DFT results

compound & symmetry & experiment & theory & computed band gap [eV] \\
\hline
rhombohedral F$_3$NaSn & R3c, No. 161 & - & HSE06+D3 & 5.05 \\
orthorhombic BrISr & Pbcm, No. 57 & BrISr (Pnma): optical gap 5.7 eV (78 K) & hybrid DFT (HSE06) & 4.82 \\